{"compound": "TaZnB4", "space_group": "Pmmm", "system": "at the lattice parameters of TaAlB4", "method": "MACE-MPA-0 (machine-learned potential)", "bulk modulus [GPa]": 261}
{"compound": "GaAl5P3As3", "space_group": "Cm", "system": "at the lattice parameters of InAl5P3As3", "method": "GGA-PBE", "remark": "doubtful", "mean electron effective mass [electron masses]": 0.13}
{"compound": "14H-SiC", "space_group": "P3m1", "system": "+3% biaxial strain in the (0001) plane", "method": "GGA-PBE", "remark": "doubtful", "energy relative to the unstrained cell [meV/atom]": 30.46}
{"compound": "YLuSi2O7", "space_group": "C2", "system": "at a pressure of 1.5 GPa", "method": "GGA-PBEsol", "longest distance from O to its first shell of neighbours [Å]": 1.639, "change in volume [%]": -1.016}
{"compound": "Au5As", "space_group": "R32", "method": "SevenNet-l3i5 (machine-learned potential)", "formation energy [eV per atom]": 0.13}
{"compound": "WMo3S3Se5", "space_group": "P3m1", "system": "+2.4% (0001) biaxial strain, out-of-plane dimension fixed", "method": "PBE+D3(BJ)", "calculated smallest direct gap [eV]": 1.221}
{"compound": "Na2GeO3", "space_group": "Cmc21", "system": "under biaxial strain of +1.5% in the (001) plane", "method": "PET-OMat-S (machine-learned potential)", "volume [Å³ per atom]": 14.7, "experiment": "unstrained Na2GeO3 (Cmc21): volume = 13.83 Å³/atom (diffraction)"}
{"compound": "TaNbRu6", "space_group": "P4/mmm", "system": "+1.6% (001) biaxial strain, out-of-plane dimension fixed", "method": "LDA", "remark": "doubtful", "energy relative to the unstrained cell [meV/atom]": 13.32}
{"compound": "Sc2BiFeO6", "space_group": "Cm", "method": "PET-OMat-S (machine-learned potential)", "volume [Å³ per atom]": 18.0}
{"compound": "Ti3SiO8", "space_group": "C2/m", "method": "HSE06", "calculated band gap [eV]": 3.00}
{"compound": "ScZnAlO4", "space_group": "R3m", "method": "rigid-ion Morse (force field)", "lowest optical phonon at the zone centre (negative if imaginary) [cm⁻¹]": 129.9}
{"compound": "Ba3Ti2ZrO9", "space_group": "Cmmm", "method": "GGA-PBEsol", "volume [Å³ per atom]": 13.3}
{"compound": "MgAg2", "space_group": "Cmcm", "system": "at a pressure of 4 GPa", "method": "GGA-PBEsol", "lattice constant a [Å]": 8.678, "lattice constant b [Å]": 4.862, "lattice constant c [Å]": 4.700, "density [g/cm³]": 8.040, "mean distance to the nearest neighbour [Å]": 2.781, "shortest distance from Mg to its first shell of neighbours [Å]": 2.781}
{"compound": "SnSeS", "space_group": "P-3m1", "method": "PBE+D3(BJ)", "density [g/cm³]": 5.294, "mean distance to the nearest neighbour [Å]": 2.657, "lattice constant a [Å]": 3.754, "lattice constant c [Å]": 11.81, "mean distance from the Sn site to its 6 nearest neighbours [Å]": 2.657, "experiment": "a = 3.716 Å (CdI2 type (C6))"}
{"compound": "2H-GaSb", "system": "-0.5% strain applied along the [0001] axis", "method": "MACE-MPA-0+D3(BJ) (machine-learned potential)", "lowest optical phonon at the zone centre (negative if imaginary) [cm⁻¹]": 44.76}
{"compound": "ThCu2Ge2", "space_group": "P4/nmm", "method": "GGA-PBEsol", "lowest optical phonon at the zone centre (negative if imaginary) [cm⁻¹]": 41.46}
{"compound": "SnSiC2", "space_group": "P63mc", "system": "+1.5% strain applied along the [11-20] axis", "method": "LDA", "hole mass (harmonic mean over directions) [m_e]": 0.511}
{"compound": "Sr2ZnN2", "space_group": "I4/mmm", "method": "r²SCAN", "calculated smallest direct gap [eV]": 1.160}
{"compound": "Ir3Co", "space_group": "Cmmm", "system": "+2.25% (001) biaxial strain, out-of-plane dimension fixed", "method": "PW91", "calculated band gap [eV]": 0.00}
{"compound": "Li4Sr", "space_group": "P63/mmc", "system": "-1.2% strain applied along the [0001] axis", "method": "WC", "density of states within about 0.4 eV of the Fermi level [states/eV per atom]": 0.614}
{"compound": "SnGeSi", "space_group": "P3m1", "system": "under uniaxial strain of +2.4% in the [0001] direction, other dimensions fixed", "method": "r²SCAN", "density of states within about 0.2 eV of the Fermi level [states/eV per atom]": 0.022, "energy relative to the unstrained cell [meV/atom]": 6.127, "uniaxial stress, positive in tension [GPa]": 3.227}
{"compound": "Li4CaSe2I2", "space_group": "P4/mmm", "system": "at the lattice parameters of Li4SrSe2I2", "method": "GGA-PBEsol", "lowest optical phonon at the zone centre (negative if imaginary) [cm⁻¹]": 35.21, "mean electronic relative permittivity": 4.104, "long-wavelength refractive index (mean over directions)": 2.026, "birefringence (extraordinary less ordinary index)": 0.047}
{"compound": "Pt2Ir2GeSi3", "space_group": "Pm", "method": "revPBE", "formation energy [eV per atom]": -0.59}
{"compound": "Ta4NiAl11", "space_group": "C222", "system": "+1% biaxial strain in the (001) plane", "method": "LDA", "volume [Å³ per atom]": 15.3}
{"compound": "TiTa2NbRu4", "space_group": "Cmmm", "method": "revPBE", "calculated band gap [eV]": 0.00}
{"compound": "hexagonal close-packed Al", "method": "GGA-PBE", "bulk modulus [GPa]": 76, "experiment": "Al (Fm-3m): bulk modulus = 70 GPa (approximate)"}
{"compound": "cubic VN", "method": "GGA-PBEsol", "formation energy [eV per atom]": -1.41, "experiment": "formation enthalpy = -217.3 kJ/mol (B1)"}
{"compound": "WMoO6", "system": "2D sheet, +3% in-plane biaxial strain", "method": "LAK", "remark": "doubtful", "ionization potential [eV]": 8.04}
{"compound": "half-Heusler TiCoAs", "system": "at a pressure of 5 GPa", "method": "PET-OMat-S (machine-learned potential)", "lowest optical phonon at the zone centre (negative if imaginary) [cm⁻¹]": 258.6}
{"compound": "C54 NbSi2", "method": "AM05", "remark": "doubtful: it includes the strain energy of another functional's geometry", "formation energy [eV per atom]": -0.67, "experiment": "NbSi2 (P6222): formation enthalpy = -32.1 kcal/mol (298 K)"}
{"compound": "ZnSnN2", "space_group": "R3m", "system": "under biaxial strain of +0.75% in the (11-20) plane", "method": "SevenNet-0 (machine-learned potential)", "volume [Å³ per atom]": 14.2}
{"compound": "Ag2CuO3", "space_group": "C2/c", "system": "+4.5% strain applied along the [100] axis", "method": "LDA", "density of states within about 0.4 eV of the Fermi level [states/eV per atom]": 0.507}